crystal & symmetry & case & method & remark & low-frequency dielectric constant & experiment \\
\hline
zinc-blende GaN & F-43m & - & GGA-PBEsol & - & 10.5 & static permittivity = 9.4 (zincblende, 300 K) \\
TiGeO4 & Cmmm & - & GGA-PBEsol & doubtful & 65.3 & - \\
delafossite CuAlO2 & R-3m & +2.4% biaxial strain in the (0001) plane & GGA-PBE & - & 9.7 & unstrained CuAlO2 (R-3m): static permittivity = 5.5 (single crystal, along c, polarized infrared reflectance) \\
Ba2ZrTiO6 & Fm-3m & - & r²SCAN & - & 127.0 & - \\
Ga5AlN6 & P31m & - & GGA-PBE & - & 10.5 & - \\
h-ScN & - & - & GGA-PBE & doubtful & 34.7 & ScN (Fm-3m): static permittivity = 29.5 (film, spectroscopic ellipsometry) \\
SnC & P63mc & - & r²SCAN & doubtful & 13.2 & - \\
Li3N & P6/mmm & - & GGA-PBEsol & doubtful & 11.0 & static permittivity = 10.5 (in the basal plane, infrared reflectivity) \\
LiC & Immm & (100) biaxial strain, ε = -0.75% & GGA-PBE & - & 6.3 & - \\
zinc blende MgS & - & - & GGA-PBEsol & - & 6.7 & MgS (rock salt, Fm-3m): static permittivity = 11 \\
YGaAl2N4 & Pm & - & GGA-PBEsol & - & 11.1 & - \\
KLiSe & P4/nmm & +1.6% uniaxial deformation along [100] & r2SCAN+D3(BJ) & - & 7.5 & - \\
Mg3SSe2 & Imm2 & - & GGA-PBE & - & 7.1 & - \\
zinc blende ScP & - & - & GGA-PBE & - & 12.8 & - \\
InScN2 & P-4m2 & - & GGA-PBEsol & - & 12.3 & - \\
alpha-PbO2-type SnO2 & Pbcn & -2.25% uniaxial deformation along [100], cell otherwise fixed & r²SCAN & - & 11.4 & unstrained SnO2 (P42/mnm): static permittivity = 9 (ceramic) \\
rutile TiO2 & P42/mnm & - & GGA-PBEsol & - & 442.2 & static permittivity = 96 (rutile, 293 K, 1 kHz to 100 MHz) \\
TiSiC2 & P3m1 & under 12 GPa pressure & GGA-PBE & - & 19.1 & - \\
Zn2SSe & P-4m2 & +0.75% biaxial strain in the (110) plane & GGA-PBE & - & 10.2 & - \\
Sb2SSeTe & R3m & -0.75% biaxial strain in the (0001) plane & PBE+D3(BJ) & doubtful & 107.5 & - \\
ScAlO3 & R3c & -2.4% uniaxial deformation along [0001] & GGA-PBEsol & - & 15.5 & - \\
alpha-Li2O & - & (111) biaxial strain, ε = +0.8% & GGA-PBEsol & - & 7.5 & unstrained Li2O (Fm-3m): static permittivity = 8.8 (polycrystal, 298 K) \\
ordered Hf0.5Zr0.5O2 & Cmmm & - & GGA-PBEsol & - & 30.3 & Hf0.5Zr0.5O2 (alloy, Pca21): static permittivity = 36 (10 nm film, 1 kHz, zero bias, oxygen-rich (10 s ozone dose), ferroelectric, small-signal capacitance) \\
ZnTe & - & (001) biaxial strain, ε = +0.75% & GGA-PBEsol & doubtful & 11.6 & unstrained ZnTe (zincblende, F-43m): static permittivity = 10.1 (single crystal, clamped) \\
AlBN2 & P3m1 & (0001) biaxial strain, ε = -2% & GGA-PBEsol & - & 9.7 & - \\
GeMgO2 & P21/m & - & GGA-PBEsol & - & 10.5 & - \\
ordered Mg0.25Zn0.75O & I-42m & (001) biaxial strain, ε = +0.75% & GGA-PBE & doubtful & 9.0 & - \\
scheelite-type TlTcO4 & - & - & GGA-PBEsol & - & 12.0 & - \\
wurtzite AlSb & - & - & GGA-PBEsol & doubtful & 13.0 & AlSb (F-43m): static permittivity = 11 (300 K) \\
ordered W0.5Mo0.5SSe & P-6m2 & (0001) biaxial strain, ε = -1.5% & PBE+D3(BJ) & - & 13.3 & - \\
HfSiC2 & P6_3mc & (0001) biaxial strain, ε = +1.5% & GGA-PBE & doubtful & 16.1 & - \\
GaAl5P3As3 & P3m1 & (0001) biaxial strain, ε = -2% & GGA-PBEsol & - & 11.3 & - \\